First-principles data

- trigonal SnSi$_{2}$ [P3m1, #156], -1.2% equibiaxial strain in (0001): CHGNet 0.3.0 (machine-learned potential) (remark: doubtful: it relaxed to a cell whose proportions differ from the given one's by over 8%) volume per atom 25 A^3/atom
- bcc Fe [Im$\bar{3}$m, #229]: PBEsol volume per atom 11 A^3/atom; vs lab value: volume = 11.73 Å³/atom (diffraction)
- orthorhombic W$_{3}$Ge$_{2}$Si$_{4}$ [Fmm2, #42], -1.6% equibiaxial strain in (010): PBEsol volume per atom 14 A^3/atom
- PtPdNi2Ge4 [Pm], +0.75% biaxial strain in the (001) plane: MACE-MPA-0 (machine-learned potential) volume per atom 15 A^3/atom
- orthorhombic ZrSiO$_{4}$ [Cmmm, #65]: PET-OMAD-S (machine-learned potential) volume per atom 10 A^3/atom; vs lab value: ZrSiO4 (I41/amd): volume = 10.90 Å³/atom (diffraction)
- rhombohedral SnSi$_{6}$C$_{7}$ [R3m, #160]: PBE volume per atom 11 A^3/atom
- orthorhombic CaZnAsI [Pmm2, #25]: PBE volume per atom 36 A^3/atom
- monoclinic ordered Hf$_{0.5}$Ti$_{0.5}$O$_{2}$ [C2, #5], -2% equibiaxial strain in (001): PBEsol volume per atom 12 A^3/atom
- tetragonal GaAl$_{2}$SbAs$_{2}$ [I$\bar{4}$m2, #119], P = 4 GPa: SevenNet-l3i5 (machine-learned potential) volume per atom 25 A^3/atom
- monoclinic CoPtNi$_{2}$Si$_{4}$ [Pm, #6], -1.2% equibiaxial strain in (001): SevenNet-0 (machine-learned potential) volume per atom 13 A^3/atom
- monoclinic Ti$_{3}$SiO$_{8}$ [C2/m, #12], -2% equibiaxial strain in (001): GFN1-xTB (tight binding) volume per atom 9 A^3/atom
- rhombohedral ordered Ga$_{1.5}$Al$_{0.5}$O$_{3}$ [R3, #146], -1.5% equibiaxial strain in (0001): PET-OMAD-S (machine-learned potential) volume per atom 9 A^3/atom
- cubic KSrHfBiO$_{6}$ [F$\bar{4}$3m, #216], -1.5% equibiaxial strain in (111): PBE volume per atom 14 A^3/atom
- rhombohedral In$_{5}$B$_{2}$P$_{4}$As$_{3}$ [R3m, #160]: GFN1-xTB (tight binding) volume per atom 23 A^3/atom
- cadmoselite (CdSe): SevenNet-l3i5+D3(BJ) (machine-learned potential) volume per atom 29 A^3/atom; vs lab value: volume = 28.05 Å³/atom (diffraction)
- cubic PbZrO$_{3}$ [Pm$\bar{3}$m, #221]: PBE volume per atom 15 A^3/atom; vs lab value: PbZrO3 (Pbam): volume = 14.25 Å³/atom (300 K, diffraction)